Simulation summary

Crystal  Symmetry  Case  Theory  Remark  Result  experimental value
amorphous InGaZnO4 (cooled at 3 K/ps)  -  Ga atom (bonded to 5 O; 3.76 Å from the defect) at interstitial H (charge -1; as a hydroxyl; nearest metals Ga at 2.4 Å, Zn at 2.5 Å, Ga at 2.5 Å, Zn at 2.7 Å and Zn at 2.8 Å)  r2SCAN  such values missed their lab check; a learned potential made the glass; it may ionize in a larger cell; metals trap two of the electrons, and in HSE06 such forms are almost never as stable as charge +1; includes a lasting rearrangement of the glass  ⁷¹Ga C_Q -9.7 MHz; electric-field-gradient (EFG) asymmetry η 0.58  -
bare silicon (001) wafer surface, 2×1 reconstructed  -  reaction NH3(g) → NH2* + H* (dissociative adsorption) at neighbouring atoms of two dimers in one row (bare Ge and bare Ge), 2.36 nm² slab cell  r2SCAN+rVV10  this method missed its lab check on barriers; a state with two lone dangling bonds may have a lower, spin-polarized form; the adsorbed state is at another site  energy barrier measured from the adsorbed state 1.64 eV  -
Ni solute at the Σ9(221)[1-10] STGB in fcc Ag  -  energetically preferred site, 0.76 nm² of boundary area per solute atom  r2SCAN  -  nearest Ag neighbour distance from the Ni solute 2.58 Å; Bader charge on the Ni solute atom 0.02 e; Hirshfeld-partitioned magnetic moment of solute Ni 0.00 Bohr magnetons; V_Voronoi of the Ni solute 15.8 Å³  -
vapor-phase V(SH)3 splitting into neutral V(SH)2 and SH fragments  -  -  CCSD(T)//ωB97X-D3(BJ)  not checked against measurements; some of this molecule's thresholds have a large triples correction  bond dissociation energy at 0 K 2.97 eV  -
gas-phase reaction VCl3(NiPr2) → VCl3 + NiPr2  -  -  a collision-limit estimate on ωB97M-V//PBE0-D3(BJ)  not checked against measurements; unsure, as CCSD(T) disagrees  upper limit of log10 k∞ (k∞ in s⁻¹) at 200 °C -7.5; upper limit of log10 k∞ (k∞ in s⁻¹) at 300 °C -2.7; upper limit of log10 k∞ (k∞ in s⁻¹) at 400 °C 0.7  -
disordered RuO2 layer on Ru(0001), with 3.8 OH per nm² (a model of ruthenium's native oxide)  -  reaction OH* + BuSH → SBu* + H2O (BuSH = butanethiol), lateral cell area: 1.57 nm²  r2SCAN+rVV10  one patch of a glass that a learned potential made  H–O separation at the saddle point for the bond that forms 1.47 Å; Ru–S separation at the saddle point for the bond that forms 2.61 Å; dTS(S–H) of the bond cleaved in the reaction 1.46 Å; dTS(Ru–O) of the bond cleaved in the reaction 1.98 Å; TS imaginary frequency (lower bound) 236 cm^-1; ΔZPE‡ relative to the separated reactants 0.02 eV  -
L12 PtCu3  -  -  HSE06  not checked against measurements  specific Sharvin conductance, (001) plane 0.744 ×10¹⁵ S/m²; specific Sharvin conductance, (110) plane 0.807 ×10¹⁵ S/m²; specific Sharvin conductance, (111) plane 0.835 ×10¹⁵ S/m²; ballistic conductance per area, mean over all planes 0.791 ×10¹⁵ S/m²  -
CdMe2 adsorbed on α-cristobalite SiO2(101) with 4.9 single silanols per nm²  -  coverage 0.61 per nm², intact  r2SCAN+rVV10  -  shortest interfacial Cd-O bond, adsorbate Cd to substrate O 2.63 Å; largest adsorption-induced change in Cd-C bond length 0.024 Å  -
CF4 adsorbed on Mo(110)  -  -  detailed balance with unit sticking on rev-vdW-DF2  this method missed its lab check on binding energies  base-10 logarithm of the desorption rate constant in s⁻¹ at 200 °C 13.6; base-10 logarithm of the desorption rate constant in s⁻¹ at 300 °C 13.6; base-10 logarithm of the desorption rate constant in s⁻¹ at 400 °C 13.6  -
CH3OH_ads on tungsten (110)  -  -  optB88-vdW//rev-vdW-DF2  the same calculation in rev-vdW-DF2 missed its lab check on binding energies  G_ads (harmonic), 10 Pa, 200 °C 0.27 eV; G_ads (harmonic), 10 Pa, 300 °C 0.50 eV; G_ads (harmonic), 10 Pa, 400 °C 0.73 eV  -
gaseous ZrCl(OMe)  -  name: chloro(methoxo)zirconium  ωB97M-V//ωB97X-D3(BJ)  a ground state's spin is unsure; not a one-electron transition, so may not be a spectrum's first strong band  Zr(4d) character of the hole left by vertical ionisation 88 %; vacated-MO fraction outside the free atoms' occupied AO shells (vertical ionization) 6 %; RMS radius of the orbital vacated by vertical ionization 1.4 Å  -
beta-silicon nitride  P63/m, #176  Os dopant on a Si site, μ_tot(q = +2) = 2 μB, μ_tot(q = +1) = 1 μB  r2SCAN  the spin is unsure; one charge would lose its carrier to a band; such energies were too low in their lab check  vertical optical emission energy, conduction band to defect, charge +2 before capture 4.67 eV; Franck-Condon photoionization energy for hole release from charge +2 0.32 eV  -
gas-phase reaction GaMe2(NHMe) → GaMe2 + NHMe  -  -  a collision-limit estimate on ωB97M-V//PBE0-D3(BJ)  not checked against measurements  upper limit of log10 k∞ (k∞ in s⁻¹) at 200 °C -20.4; upper limit of log10 k∞ (k∞ in s⁻¹) at 300 °C -13.6; upper limit of log10 k∞ (k∞ in s⁻¹) at 400 °C -8.7  -
polar orthorhombic (Pca21) HfO2 with Ta on 6.25% of the cation sites and N on 3.12% of the anion sites  -  mechanically free, single Hf30Ta2O62N2 SQS, monodomain, long axis as 1, polarization as 3, sign of P taken from the fluorite reference  LDA  not checked against measurements  piezoelectric strain coefficient d33 -2.1 pm/V; piezoelectric strain coefficient d31 -1.9 pm/V; piezoelectric strain coefficient d32 -1.9 pm/V; piezoelectric strain coefficient d15 -2.2 pm/V; piezoelectric strain coefficient d24 7.9 pm/V; clamped-film piezoelectric coefficient d33,f along c -3.36 pm/V  -
process SnF2Br(g) + e⁻ → SnF2(g) + Br⁺(g) + 2e⁻  -  -  r2SCAN-D4//ωB97X-D3(BJ)  not checked against measurements  thermodynamic threshold (T = 0 K) 13.13 eV  -
gaseous CuBr  -  name: copper monobromide  CCSD(T)//ωB97X-D3(BJ)  not checked against measurements; includes a large, rough spin-orbit shift  adiabatic ionisation potential (AIP) 9.56 eV  -
cubic nickel monoaluminide  Pm-3m, #221  (100) face, outer planes as cut: Al/Ni/Al/Ni at depths of 0.0/1.4/2.9/4.3 Å  r2SCAN+rVV10//rev-vdW-DF2  not checked against measurements  E_vac − EF 4.05 eV  NiAl (CsCl structure (B2), Pm-3m): work function 4.81 eV ((110) face, photoemission low-energy cutoff)
TiN(111), with a full layer of O in the places of the next N, after adsorbing 9.7 Cl per nm²  -  removal of one surface atom as Ti(g), lateral cell area of 0.93 nm²  rev-vdW-DF2//r2SCAN+rVV10  not checked against measurements; a rebuilt layer, which a real surface needn't reach; an upper bound  removal energy at the easiest site found, with any ligands taken from the surface 13.21 eV  -
gas-phase ion-pair formation e⁻ + SiMe2Et → SiMeEt⁺ + CH3⁻ + e⁻  -  -  ωB97M-V//ωB97X-D3(BJ)  not checked against measurements  thermodynamic threshold (T = 0 K) 10.15 eV  -
fluorinated α-Al2O3(0001) with 10.2×10¹⁴ F/cm²  -  reaction Al* + 3 F* → Al vacancy + AlF3(g) at a top Al atom (originally bonded to 3 F and 3 O), reconstructed surface, 1.37 nm² cell  RPBE//r2SCAN+rVV10  not checked against measurements; the starting site has a lower form; the surface has many rebuilt forms, and lower ones may exist  desorption energy of the etching product 2.85 eV  -
reaction Ru(CH2CHCHCH2)(PhEt)(g) + 14/5 N2H4(g) → Ru(s) + 4/5 PhEt(g) + 28/5 HCN(g) + 34/5 H2(g)  -  PhEt: ethylbenzene  ωB97M-V with measured sublimation enthalpies  this method missed its lab check  heat of reaction at 298 K (ΔH) 3.35 eV  -
Si(100)-(2×1), with one F on each dimer atom  -  surface Si atom (bonded to 3 Si, and to Cl of the adsorbate; 1.5 Å below the adsorbate-free surface's top heavy atom) beside reacted SiHCl3 (split into Cl2FHSi (with F from the slab, with no bond to the surface) and Cl (on Si)), coverage 0.85 per nm²  r2SCAN ΔSCF on r2SCAN+rVV10 geometries  its lab check passed, but had no case like this; other products may be lower  Si 2p3/2 BE (vs. E_vac of the adsorbate-free surface, one-point calibration to experiment) 106.38 eV; ΔEB(Si 2p3/2) relative to the substrate line 0.83 eV; Si 2p3/2 initial-state shift vs. the substrate line 0.58 eV; core-hole screening contribution to the Si 2p3/2 BE shift relative to the substrate signal 0.25 eV  -
near-interface As dangling bond back-bonded to one Al, one Ga and one In in Al2O3/As-terminated In0.5Ga0.5As(001)  -  1.0 Å into the In0.5Ga0.5As from interface 2, the lower As-terminated (001) face of In0.5Ga0.5As against Al2O3, total charge 0, reaction: As-H + H2O → As-OH + H2  HSE06  one path at one site in one model; an end point may not be fully relaxed; more than one step, with one saddle converged; not checked against measurements  ΔETS relative to a lone neutral passivated DB and H2O gas 1.24 eV  -
gaseous PtI4  -  name: platinum tetraiodide  binary-encounter-Bethe (BEB) theory on Hartree-Fock orbitals with an ωB97M-V threshold  not checked against measurements; its ionization threshold is unsure; Hartree-Fock's electronic state may differ from DFT's  total electron impact ionisation cross-section at 10 eV 0.458 Å²; total electron impact ionisation cross-section at 12 eV 2.64 Å²; total electron impact ionisation cross-section at 15 eV 7.10 Å²; total electron impact ionisation cross-section at 20 eV 13.3 Å²; total electron impact ionisation cross-section at 30 eV 20.4 Å²; total electron impact ionisation cross-section at 50 eV 24.7 Å²  -